{"formula": "SnBiS", "sg": "C2/m", "case": "at 3 GPa", "xc": "vdW-DF-cx", "volume per atom [A^3/atom]": 27.6}
{"formula": "tetragonal NpSn3", "sg": "P4/mmm", "case": "(100) biaxial strain, ε = +1%", "xc": "GGA-PBEsol", "volume per atom [A^3/atom]": 24.1, "experiment": "unstrained NpSn3 (Pm-3m): volume 24.77 Å³/atom (diffraction)"}